Formula & Symmetry & Functional & Remark & Result & observed \\
\hline
PdRhTe2Br2 & C2/m & r2SCAN+rVV10 & - & formation energy -0.5 eV atom⁻¹ & - \\
SiB4CP4 & R3m & DFT (PBE) & - & calculated E$_g$ 0.0 eV & - \\
MnVO(AsO$_4$) & C2/c, no. 15 & r2SCAN meta-GGA & - & max. atomic moment 4.14 μB; magnetisation μ$_{0M}$ 0.00 T; energy advantage of parallel spin alignment over the best alternative arrangement -46 meV per magnetic atom & - \\
CdFeF$_5$ & Immm, no. 71 & r2SCAN+U & - & formation energy -2.5 eV atom⁻¹ & - \\
La$_2$Hg$_2$O$_2$Te$_3$ & I-4m2, no. 119 & r2SCAN meta-GGA & - & formation energy -1.9 eV atom⁻¹ & - \\
K$_3$B$_6$O$_{10}$Br & R3m, no. 160 & DFT (PBE) & - & magnetization M 0.0 Bohr magnetons per atom & - \\
BaMgSiS$_4$ & I222, no. 23 & DD-r2SCANH with spin-orbit coupling & - & excess of the smallest direct bandgap over the fundamental bandgap at the DD-r2SCANH level 0.00 eV & - \\
CuNiO$_2$ & C2/m, no. 12 & r2SCAN meta-GGA & - & magnetization M 0.8 Bohr magnetons per atom & - \\
LiMnAlF$_6$ & R3, no. 146 & DFT (PBE) & - & formation energy -3.0 eV atom⁻¹ & - \\
Cs$_3$NiO$_2$(CO$_3$) & P-1, no. 2 & r2SCAN+U & - & formation energy -1.6 eV atom⁻¹ & - \\
Pr$_5$Th$_3$S$_6$ & R-3m, no. 166 & r2SCAN+rVV10 & - & formation energy -1.8 eV atom⁻¹ & - \\
EuHg2Bi & Fm-3m & r2SCAN+rVV10 & - & formation energy -0.5 eV atom⁻¹ & - \\
KBaCu4O4 & I-4m2 & DFT (PBEsol) & - & mean atomic volume 16 Å³/atom & - \\
CrAsO$_3$ & R-3, no. 148 & r2SCAN+U & - & D$_{calc}$ 4.24 g/cm^3; ΔE vs. competing phases -9 meV/atom & - \\
BeAlAsTe & Pca2$_1$, no. 29 & r2SCAN+rVV10 & - & mean atomic volume 23 Å³/atom & - \\
K3SbS4 & Cmc21 & DFT (PBE) & - & magnetization M 0.0 Bohr magnetons per atom & - \\
Rb$_6$K$_3$Rh$_2$O$_9$ & C2/m, no. 12 & r2SCAN meta-GGA & - & formation energy -1.2 eV atom⁻¹ & - \\
BaFe$_2$As$_2$ & I4/mmm, no. 139 & r2SCAN meta-GGA & - & mean atomic volume 22 Å³/atom & volume = 20.43 Å³/atom (293 K, diffraction) \\
TbMgCd$_4$ & F-43m, no. 216 & DFT (PBE) & - & formation energy -0.1 eV atom⁻¹ & - \\
HfCoInAl$_4$ & P4/mmm, no. 123 & r2SCAN meta-GGA & - & modulus of rigidity (G) 71 GPa; Young's modulus 178 GPa & - \\
CdMnOF2 & Cc & r2SCAN+U & - & magnetization M 0.0 Bohr magnetons per atom & - \\
RbVMo2O8 & P-3m1 & r2SCAN meta-GGA & the magnetic order is undecided & max. atomic moment 1.39 μB; magnetisation μ$_{0M}$ 0.11 T & - \\
Sc$_2$Ti$_2$Fe$_2$P$_3$ & Amm2, no. 38 & r2SCAN meta-GGA & - & magnetization M 0.0 Bohr magnetons per atom & - \\
Lu$_3$CuSiS$_7$ & P6$_3$, no. 173 & r2SCANh & - & formation energy -1.6 eV atom⁻¹ & - \\